Task: estimate the vdW-DF-C09 result for Hf2ZrS4Se2 (P3m1).
Answer: directionally averaged hole effective mass (harmonic mean) 0.292 m₀

Task: estimate the r2SCAN+SOC result for CaMgAgAuCd (C2221).
Answer: V/N 22.7 Å^3/atom

Q: What does PET-OMAD-S (machine-learned potential) give for Au5AgSi (P4/mmm)?
A: The V/N is 17.1 Å^3/atom.

Task: estimate the PBEsol result for RbK3Na2As2 (P3m1) (-3% uniaxial strain along [11-20]).
Answer: E(ε) − E(0) 2.770 meV per atom and σ_uniaxial (tensile > 0) -0.922 GPa

Q: What does PBEsol give for Cs2AuCl (Cmcm) (biaxial ε_∥ = -1.2%, (001) plane)?
A: The E(ε) − E(0) is 0.860 meV per atom and the ⟨σ_∥⟩ (tension positive) is -0.291 GPa.

Q: What does HSE12s give for MgAs2 (I4122)?
A: The computed band gap is 1.50 eV.

Q: What does PBEsol give for CaSc2ZrO6 (R3)?
A: The bulk modulus B is 160 GPa.

Task: estimate the PBEsol result for AgGa2S3I (Cm).
Answer: V/N 23.8 Å^3/atom

Task: estimate the r2SCAN result for SrTiN2 (R-3m) (in the SrHfN2 lattice).
Answer: computed direct band gap 0.994 eV
Measurements on unstrained SrTiN2 (P4/nmm) find a band gap of 1.63 eV (polycrystal, optical absorption edge).

Q: What does PET-OMat-S (machine-learned potential) give for Mg3VO4 (P2/c)?
A: The bulk modulus B is 150 GPa.

Q: What does LDA give for RbCl2F (P4/mmm) (+0.5% uniaxial deformation along [100])?
A: The E(ε) − E(0) is -0.027 meV per atom and the σ_uniaxial (tensile > 0) is 0.131 GPa.

Task: estimate the TPSS result for TiTaW2 (F-43m).
Answer: DOS within ~0.2 eV of E_F 1.110 states/eV per atom and Fermi-surface average of v_F 5.277 10⁵ m/s

Q: What does r2SCAN give for MgHfIrTl (F-43m)?
A: The crystallographic density D_x is 13.78 g/cm3, the ⟨d_NN⟩ is 2.862 angstrom, the cell length a is 6.610 angstrom and the mean Tl-site bond distance (CN = 8) is 2.862 angstrom.

Q: What does PET-MAD-S 1.6 (machine-learned potential) give for Ag (Fm-3m) (+2% uniaxial strain along [110])?
A: The E(ε) − E(0) is 1.621 meV per atom and the σ_uniaxial (tensile > 0) is 1.408 GPa.

Task: estimate the rev-vdW-DF2 result for Sn2NbTe6 (C2/m).
Answer: E_f -0.24 eV/atom

Q: What does LDA give for Mg4CdS5 (R3m)?
A: The electron effective mass is 0.21 m₀.

Q: What does PBEsol give for TiIrAuCu (Pmmm) (on the lattice of TiIrRhCu)?
A: The room-temperature resistivity is 20.2 uOhm cm.

Task: estimate the HSE06 result for YIn3GaN5 (R3m) (on the lattice of ScIn3GaN5).
Answer: computed direct band gap 1.453 eV

Q: What does AM05 give for antiperovskite Ca3NBi (Pm-3m) (at p = 0.5 GPa)?
A: The V/N is 22.7 Å^3/atom.
As measured, Ca3NBi (Pm-3m) at ambient pressure has a volume of 23.36 Å³/atom (diffraction).

Task: estimate the PET-OMAD-S (machine-learned potential) result for Sn2AsI (R-3m) (remark: without LO-TO splitting).
Answer: top zone-centre optical mode 121 1/cm

Task: estimate the HSE06 result for B2 nickel monoaluminide (Pm-3m) (+1% uniaxial deformation along [110]).
Answer: lowest zone-centre optic mode frequency (negative when imaginary) 283.8 1/cm

Task: estimate the PET-OMat-S (machine-learned potential) result for Ba4N2HBr (R-3m).
Answer: C44 15.96 GPa, Poisson's ratio (Voigt–Reuss–Hill average) 0.279, v_L (polycrystal) 3.346 km s⁻¹, S-wave velocity of the polycrystalline material 1.852 km s⁻¹ and θ_D from elastic constants 203.6 K

Q: What does LDA give for delafossite AgInO2 (R-3m)?
A: The V/N is 14.1 Å^3/atom.
When AgInO2 (R-3m) is measured, the volume is 14.63 Å³/atom (diffraction).

Q: What does PBEsol give for Hf2In2N (R-3m)?
A: The C33 is 229.5 GPa, the C44 is 47.86 GPa, the Poisson's ratio (Voigt–Reuss–Hill average) is 0.275, the v_L (polycrystal) is 4.334 km s⁻¹, the S-wave velocity of the polycrystalline material is 2.417 km s⁻¹ and the θ_D from elastic constants is 304.3 K.